Simulation summary

| compound | space group | case | functional | remark | result | experiment |
|---|---|---|---|---|---|---|
| GaAlAsSb | P3m1, No. 156 | - | rVV10 | - | lowest optical phonon frequency at Γ (imaginary shown as negative) 47.52 cm^-1 | - |
| TiIr₃O₈ | P2/m, No. 10 | uniaxial strain ε = +1% along [001] | LDA | - | calculated bandgap 0.00 eV | - |
| PbHgTe₂ | R3m, No. 160 | +1.2% (0001) biaxial strain | LDA | - | calculated bandgap 0.46 eV | - |
| anatase TiO₂ | - | pressurized to 6 GPa | r2SCAN | - | enthalpy difference with respect to the cubic fluorite structure -203.8 meV/atom | - |
| VSeTe | - | 2D sheet | r2SCAN | - | density of states within about 0.2 eV of the Fermi energy 0.336 states/eV per atom; spin polarization P close to the Fermi level 26.50 %; maximum atom-resolved spin moment 1.308 Bohr magnetons | - |
| GeSiN₂O | Cm, No. 8 | uniaxial strain ε = -1% along [100] | PBE | doubtful | harmonic mean of the directional hole effective masses 3.040 m₀ | - |
| nevskite (BiSe) | - | +1% (0001) biaxial strain | r²SCAN+rVV10 | - | calculated bandgap 0.00 eV | - |
| InAl₃N₄ | Pm, No. 6 | - | PET-MAD-S 1.6 (machine-learned potential) | - | enthalpy of formation -1.21 eV per atom | - |
| SiC₅ | P3m1, No. 156 | - | PET-MAD-S 1.6 (machine-learned potential) | - | enthalpy of formation 0.37 eV per atom | - |
| CuSnO2 | P4/nmm | on the lattice of CdSnO2 | rev-vdW-DF2 | - | density of states within about 0.2 eV of the Fermi energy 0.545 states/eV per atom | - |
| SnP₂S₆ | - | 2D sheet, in-plane εxx = εyy = +4% | HSE06 | - | CBM depth below vacuum 5.13 eV | - |
| TiTaGe₂Si₂ | F222, No. 22 | - | r²SCAN+rVV10 | doubtful: it includes the strain energy of another functional's geometry | enthalpy of formation -0.39 eV per atom | - |
| HfMoO5 | C2 | at 8 GPa | PBE | - | calculated direct band gap 2.023 eV | - |
| Sc2SeTe2 | - | sheet | RPBE | - | CBM depth below vacuum 4.78 eV | - |
| ScGaN2 | R-3m | - | r2SCAN | - | low-frequency dielectric constant 44.2 | - |
| ZrTiH₄ | C2/m, No. 12 | -3% (001) biaxial strain | WC | - | density of states at the Fermi level 0.308 states/eV per atom | - |
| SnSiO4 | P-6m2 | on the lattice of TiSiO4 | HSE06 | - | calculated direct band gap 5.320 eV | - |
| BaSrRu₂O₆ | Imm2, No. 44 | - | LDA | doubtful | density of states within about 0.2 eV of the Fermi energy 0.758 states/eV per atom | - |
| SnSi₄C₂Ge₃ | Cm, No. 8 | +1% (001) biaxial strain | r2SCAN | - | density of states within about 0.2 eV of the Fermi energy 0.035 states/eV per atom; energy relative to the unstrained structure 2.411 meV/atom; average in-plane stress (tensile positive) 2.183 GPa | - |
| WMoP₂Br₂ | P-6m2, No. 187 | pressurized to 2 GPa | rev-vdW-DF2 | - | cell volume per atom 18.1 Å³ per atom | - |
| SiO₂ | I4₁/amd, No. 141 | - | PBEsol | - | calculated bandgap 5.87 eV | SiO2 (phase not stated): band gap = 9.0 eV (300 K) |
| ZrSeTe | P-6m2, No. 187 | - | PBEsol | doubtful: it includes the strain energy of another functional's geometry | enthalpy of formation -1.00 eV per atom | - |
| Cd3Hg3SSe5 | P3m1 | - | HSE06 | - | calculated direct band gap 0.604 eV | - |
| HgBe₄SSe₄ | Imm2, No. 44 | - | PBE+SOC | doubtful: it includes the strain energy of another functional's geometry | enthalpy of formation -0.65 eV per atom | - |
| PbTiS₃ | Pm-3m, No. 221 | - | revPBE | - | density of states within about 0.2 eV of the Fermi energy 0.323 states/eV per atom | - |
| Pb₂TiSnO₆ | P4/mmm, No. 123 | pressurized to 10 GPa | PBE | - | calculated bandgap 1.84 eV | - |
| Au | - | - | MACE-MPA-0 (machine-learned potential) | - | cell volume per atom 18.1 Å³ per atom | volume = 16.88 Å³/atom (293 K, diffraction) |
| TaRu₃O₈ | Cmmm, No. 65 | - | PBEsol | - | enthalpy of formation -1.59 eV per atom | - |
| V₂GeO | Cmmm, No. 65 | - | PBE+U | - | density of states within about 0.2 eV of the Fermi energy 0.588 states/eV per atom; ⟨vF⟩ 3.197 10⁵ m/s | - |
| NbSnTe4 | P-3m1 | on the lattice of VSnTe4 | PBE+D3(BJ) | - | density of states within about 0.4 eV of the Fermi energy 0.619 states/eV per atom | - |
| GeSi₃O₈ | P321, No. 150 | P321 ordering, 50% unlike pairs | SevenNet-l3i5 (machine-learned potential) | - | ΔE vs. P3 order 0.002 meV/atom | - |
| PdPtGeSi | Pm | -3.6% uniaxial strain along [001] | r2SCAN | - | density of states within about 0.4 eV of the Fermi energy 0.257 states/eV per atom; energy relative to the unstrained structure 11.94 meV/atom; uniaxial normal stress (compression negative) -6.788 GPa | - |